SrAg2 (space group No. 15) was studied in PET-OMAD-S (machine-learned potential), where its V/N equals 24 A^3/atom. Experimentally, SrAg2 (Imma) has a volume of 25.57 Å³/atom (diffraction).

Within DFT (PBEsol), Mg4SnGeO8 (space group No. 8) is found to have a V/N of 10 A^3/atom.

Ru3Co2Ni (space group P3m1) was studied in DFT (PBEsol), where its V/N equals 12 A^3/atom.

W2Ru2Cu3Ni (space group No. 69) was studied in PET-OMat-S (machine-learned potential), where its V/N equals 13 A^3/atom.

Within DFT (r2SCAN), D019 WIr3 is found to have a V/N of 14 A^3/atom. As measured, it has a volume of 14.35 Å³/atom (diffraction).

Within DFT (r2SCAN), CaTcF6 (space group No. 225) is found to have a V/N of 18 A^3/atom.

Ni3CuAl2 (space group P4/mmm) was studied in DFT (LDA), where its V/N equals 11 A^3/atom.

Ni3Sn2Sb2 (space group No. 8) was studied in DFT (PBEsol), where its V/N equals 18 A^3/atom.

Within PBEsol+U, K2TlFeO4 (space group I-4) (remark: not the ground state) is found to have a V/N of 17 A^3/atom.

Within DFT (PBEsol), Cu4InSn2Bi (space group No. 25) is found to have a V/N of 19 A^3/atom.

Within DFT (r2SCAN), Ca2In2Bi3 (space group C2/m) is found to have a V/N of 34 A^3/atom.

Within DFT (r2SCAN), Pd3PtSe8 (space group No. 148) is found to have a V/N of 20 A^3/atom.

BaPtIn2 (space group P21/m) was studied in DFT (PBEsol), where its V/N equals 26 A^3/atom.

Within DFT (PBEsol), CoPTe (space group No. 14) is found to have a V/N of 17 A^3/atom.

Within PET-OMat-S (machine-learned potential), Hf5TiRh4 (space group P4/mmm) is found to have a V/N of 18 A^3/atom.

rock-salt MgSe (space group Fm-3m) was studied in DFT (r2SCAN), where its V/N equals 20 A^3/atom.